Simulation summary

Within r2SCAN+SOC, AgW4 (I4/m, #87) is found to have a calculated electronic band gap of 0.00 eV. Within PBEsol, CaGeIn4Se8 (R3m, #160) is found to have a c33 of 51.80 GPa, a c44 of 6.89 GPa, a Poisson's ratio (Hill) of 0.431, a speed of sound (longitudinal, polycrystalline) of 3.385 km/s, a transverse elastic wave velocity in the polycrystal of 1.181 km/s and a Debye characteristic temperature from elastic data of 132.8 K. As measured, AgGa0.5In0.5Se2 (alloy, I-42d) has a band gap of 1.4 eV (optical transmission edge). Ag2GaInSe4 (I-42m, #121) was studied in r2SCANh, where its calculated electronic band gap equals 0.86 eV. B2O6SnTi (R-3, #148) (-1.6% biaxial strain in the (11-20) plane) was studied in HISS, where its calculated smallest direct gap equals 3.500 eV. Br2Hg (P3m1, #156) was studied in LDA, where its lowest optical phonon frequency at Γ (imaginary shown as negative) equals 14.50 cm^-1. Cl6Rb2Ta (Fm-3m, #225) was studied in PBEsol, where its Poisson's ratio (Hill) equals 0.268, its speed of sound (longitudinal, polycrystalline) equals 2.487 km/s, its transverse elastic wave velocity in the polycrystal equals 1.400 km/s and its Debye characteristic temperature from elastic data equals 153.9 K. Within PBEsol, CaNiRh (Imma, #74) (remark: without LO-TO splitting) is found to have a maximum zone-center phonon frequency (no LO-TO splitting) of 265 cm^-1. Within PBEsol, SrBi2Sc2O7 (R32) (remark: without LO-TO splitting) is found to have a maximum zone-center phonon frequency (no LO-TO splitting) of 775 cm^-1. Within r2SCAN, Au3PdTi2 (P4mm, #99) is found to have an E_form of -0.56 eV per atom. Experiment gives unstrained Se2Sn (CdI2 type, P-3m1) a band gap of 0.97 eV (single crystal, 300 K, indirect, forbidden transitions, optical absorption edge). CdI2-type Se2Sn (-1.5% biaxial strain in the (0001) plane) was studied in GW (G0W0@HSE06), where its calculated electronic band gap equals 1.45 eV. Measurements on unstrained Y2O3 (Ia-3) find a volume of 14.91 Å³/atom (diffraction). A-type Y2O3 (P-3m1) (+2.25% uniaxial strain along [1-100]) was studied in PBEsol, where its cell volume per atom equals 13.3 Å³ per atom. Within PBEsol, GeSi3Sn6 (R3m, #160) is found to have a cell volume per atom of 28.7 Å³ per atom. BrF2K (P6_3/mmc, #194) was studied in PBEsol (remark: without LO-TO splitting), where its maximum zone-center phonon frequency (no LO-TO splitting) equals 513 cm^-1. Within PBEsol, AlH6Mn (R-3, #148) is found to have a mean density of states in a window of roughly ±0.2 eV centred on EF of 0.433 states/eV per atom, a spin polarization P close to the Fermi level of -83.04 %, a VRH shear modulus G of 18.61 GPa, an E_VRH of 47.44 GPa, a c11 of 49.38 GPa and a c12 of 26.17 GPa. BaSr2Tl3Sn3H3 (R3) was studied in PBEsol, where its E_form equals -0.34 eV per atom. Within PBEsol, Al2Se4Te (I4/m, #87) (remark: doubtful) is found to have an electron effective mass m* of 0.25 m0. Ge2Rh3 (P-3m1, #164) was studied in r2SCAN, where its bulk resistivity at room temperature equals 6.9 μΩ cm. In experiments on CuNiO2 (phase not stated), the band gap is 2.4 eV (sol-gel film, grain size 115 nm). Within N12, CuNiO2 (C2/m, #12) (+1% biaxial strain in the (001) plane, other dimensions held) is found to have a calculated electronic band gap of 0.00 eV. GaIn2Se2Te (P3m1, #156) (+1.6% uniaxial strain along [11-20], other dimensions held) was studied in PET-OMAD-S+D3(BJ) (machine-learned potential), where its lowest optical phonon frequency at Γ (imaginary shown as negative) equals 17.96 cm^-1. Within r2SCAN, MgZn3STe3 (R3m) is found to have a mass density of 4.848 g/cm³, a mean nearest-neighbor separation of 2.507 Å, a unit-cell parameter a of 8.468 Å, a c lattice constant of 10.51 Å and a Mg-site bond length averaged over the 4 nearest neighbours of 2.682 Å. RhSbZr (F-43m, #216) was studied in vdW-DF3-opt1, where its cell volume per atom equals 20.6 Å³ per atom. Within LDA, CuLuNiZn (R3m, #160) is found to have an E_form of -0.31 eV per atom. Within MACE-MPA-0+D3(BJ) (machine-learned potential), Ba2O9SrW2 (R-3m, #166) is found to have a VRH shear modulus G of 56.04 GPa, an E_VRH of 142.3 GPa, a c11 of 201.9 GPa, a c12 of 72.17 GPa, a c13 of 61.73 GPa and a c33 of 146.8 GPa. Within AM05, LiGe2H3O5 (P1) is found to have a cell volume per atom of 12.7 Å³ per atom.